Computed values

rhombohedral GaAuNI (space group R3m) by PET-OMat-S (machine-learned potential) (remark: doubtful: it includes the strain energy of another functional's geometry) → E_form 0.19 eV atom⁻¹
MoS2, 2D form, uniaxially strained by +1.5% along a shortest lattice vector by r2SCAN meta-GGA → frequency of the lowest Γ-point optical mode (negative values denote imaginary frequencies) 280.4 cm^-1
tetragonal ordered Sn0.1Si0.9 (space group I-4m2), +1% [001] uniaxial strain by GFN1-xTB (tight binding) → volume 22.9 Å³/atom
monoclinic ordered Hg0.5Zn0.5Se (space group C2/m) by DFT-LDA → calculated bandgap energy 0.00 eV
trigonal ordered WSe1.5Te0.5 (space group P3m1), +2.4% [1-100] uniaxial strain by rev-vdW-DF2 → unit-cell edge length a 3.416 Å, c lattice constant 13.29 Å, crystal density 9.183 g/cm³, average nearest-neighbor distance 2.582 Å, shortest bond length from W to its first coordination sphere 2.550 Å, maximum distance from W to its first-shell neighbors 2.734 Å
orthorhombic ordered In0.5Al0.5N (space group Pna2_1) by DFT (PBEsol) → calculated lowest direct bandgap 1.435 eV; vs experiment: In0.5Al0.5N (alloy, wurtzite, P63mc): optical gap = 2.56 eV (film, sputtered on sapphire, degenerate n-type 10^20-10^21 cm-3, Burstein-Moss shifted)
InCl3, 2D form, cell parameters taken from InBr3 by PBE0@PBE → electron affinity (EA) 3.93 eV
monoclinic Ni4ZrSrP4 (space group C2/m), external pressure of 3 GPa by DFT (PBE) → density of states within about 0.2 eV of the Fermi energy 0.321 states/eV per atom
SiO2 (space group Fd-3m), +1.2% uniaxial strain along [001] by PBE+D3(BJ) → volume 17.3 Å³/atom; vs experiment: unstrained SiO2 (Fd-3m): volume = 15.04 Å³/atom (diffraction)
4H-SiC, external pressure of 15 GPa by vdW-DF → volume 10.1 Å³/atom; vs experiment: SiC (R3m) at ambient pressure: volume = 10.36 Å³/atom (diffraction)
monoclinic CuTi (space group C2/m) by DFT (PBE) → volume 15.1 Å³/atom; vs experiment: CuTi (P4/mmm): volume = 14.08 Å³/atom (diffraction)
orthorhombic NiYC2 (space group Amm2), -3% (001) biaxial strain by r2SCAN meta-GGA → volume 11.7 Å³/atom